## tetragonal PtNb$_2$ (I4/mcm)
AM05 results
volume: 17.4 Å^3/atom

## trigonal Mg$_2$Cd$_4$STe$_5$ (P3m1)
PBE0-1/3 results
calculated minimum vertical band gap: 2.889 eV

## trigonal Na$_2$CaS$_2$ (P$\bar{3}$m1)
PET-OMat-S+D3(BJ) (machine-learned potential) results
remark: without LO-TO splitting
highest Γ-point phonon frequency: 259 cm^-1

## monoclinic SnInTlHgBr$_4$ (Cm)
HSE06 results
calculated E$_g$: 2.02 eV

## tetragonal Mo$_2$ZrB$_2$ (I4/mmm)
TM results
E$_f$: -0.46 eV/atom

## rhombohedral AlBN$_2$ (R3m)
LDA results
volume: 8.0 Å^3/atom

## orthorhombic PdBaAs$_2$ (Cmcm)
r2SCAN results
electronic DOS in a window of about ±0.2 eV centered on the Fermi energy: 0.343 states/eV per atom

## orthorhombic rubidium (Fddd)
r2SCAN results
electronic DOS in a window of about ±0.2 eV centered on the Fermi energy: 0.856 states/eV per atom
mean Fermi speed: 6.802 10⁵ m/s
E − E$_{bcc}$: 61.41 meV per atom

## D1a Cu$_4$Ti
EAM (force field) results
volume: 12.9 Å^3/atom

## trigonal SnZrS$_3$Te (P3m1)
optB88-vdW results
remark: without LO-TO splitting
highest Γ-point phonon frequency: 318 cm^-1

## Mo2Al3 (C2/m)
r2SCAN results
mass density: 6.019 g/cc
mean NN distance: 2.639 angstrom
lattice constant a: 9.226 angstrom
lattice parameter b: 3.539 angstrom
c-axis lattice parameter: 6.335 angstrom
∠(a, c) of the conventional cell: 133.3 °

## MgTaRu2 (Fm-3m)
r2SCAN+rVV10 results
electronic DOS in a window of about ±0.2 eV centered on the Fermi energy: 0.722 states/eV per atom
mean Fermi speed: 4.208 10⁵ m/s

## orthorhombic Al$_4$PtCuIr$_2$ (C222)
vdW-DF3-opt1 results
electronic DOS in a window of about ±0.4 eV centered on the Fermi energy: 0.312 states/eV per atom

## tetragonal PtIrTi$_4$ (P4/mmm)
HSE06 results
incompressibility: 192 GPa

## orthorhombic GaAl$_3$Zn$_4$Ca$_2$ (C222)
optB86b-vdW results
remark: doubtful: it includes the strain energy of another functional's geometry
alloy formation enthalpy from the I4/mmm parent compounds CaZn$_2$Al$_2$ and CaZn$_2$Ga$_2$: -0.252 meV per atom

## wurtzite boron phosphide (P6$_3$mc), uniaxially strained by -2.4% along [0001]
r2SCAN results
ε$_s$: 8.8
experiment: unstrained BP (F-43m): static permittivity 11

## tetragonal MgSrK$_2$P$_2$ (P$\bar{4}$m2)
PET-MAD-S 1.6 (machine-learned potential) results
remark: without LO-TO splitting
highest Γ-point phonon frequency: 277 cm^-1

## tetragonal Ca$_3$SrS$_4$ (P4/mmm), uniaxially strained by +1.5% along [110]
DD-r2SCANH results
calculated minimum vertical band gap: 4.204 eV

## cubic TcRbF$_6$ (Fm$\bar{3}$m)
AM05 results
electronic DOS in a window of about ±0.2 eV centered on the Fermi energy: 2.084 states/eV per atom
Voigt–Reuss–Hill shear modulus: 2.75 GPa
Young's modulus (Voigt–Reuss–Hill average): 7.60 GPa
C$_{11}$: 26.14 GPa
C$_{12}$: 3.06 GPa
C$_{44}$: 0.40 GPa

## trigonal ScCsSe$_2$ (P$\bar{3}$m1)
PET-OMAD-S (machine-learned potential) results
E$_f$: -1.58 eV/atom

## hexagonal ScRbO$_2$ (P6$_3$/mmc), pressure: 3 GPa
r2SCAN results
volume: 14.2 Å^3/atom
experiment: ScRbO2 (P63/mmc) at ambient pressure: volume 14.63 Å³/atom (diffraction)

## Zr2Rh2AsP (P-4m2)
PBEsol results
volume: 17.8 Å^3/atom

## Ru2CuPtO8 (Immm), -1.5% biaxial strain in the (100) plane
HSE06 results
remark: without LO-TO splitting
highest Γ-point phonon frequency: 855 cm^-1

## tetragonal CdMgLi$_2$Sb$_2$ (P$\bar{4}$m2)
r2SCAN results
volume: 24.6 Å^3/atom